| formula | space group | system | method | mean atomic volume [Å^3/atom] | experiment |
|---|---|---|---|---|---|
| YScAlN3 | Imm2 | +2.4% uniaxial strain along [001] | DFT (r2SCAN) | 11.8 | - |
| AlMo₆Pt | Pm3̄, no. 200 | - | DFT-PBE | 15.5 | - |
| beta-O₇P₂Zn₂ | - | under 3 GPa | SevenNet-l3i5 (machine-learned potential) | 10.9 | O7P2Zn2 (C2/c) at ambient pressure: volume = 10.96 Å³/atom (diffraction) |
| Al₂InN₄Y | P2/m, no. 10 | - | PET-OMAD-S (machine-learned potential) | 10.8 | - |
| InPPt₂Y | P4/nmm, no. 129 | under 5 GPa | PET-OMAD-S (machine-learned potential) | 18.5 | - |
| B11 CuTi | - | under 6 GPa | DFT (r2SCAN) | 13.6 | CuTi (P4/nmm) at ambient pressure: volume = 14.22 Å³/atom (diffraction) |
| tetragonal Pt₂Si | - | ε_[001] = +1.5%, uniaxial | DFT-PBE | 15.9 | unstrained Pt2Si (I4/mmm): volume = 15.49 Å³/atom (diffraction) |
| Sc4Al3N7 | R-3m | -2% biaxial strain in the (0001) plane | DFT (r2SCAN) | 9.8 | - |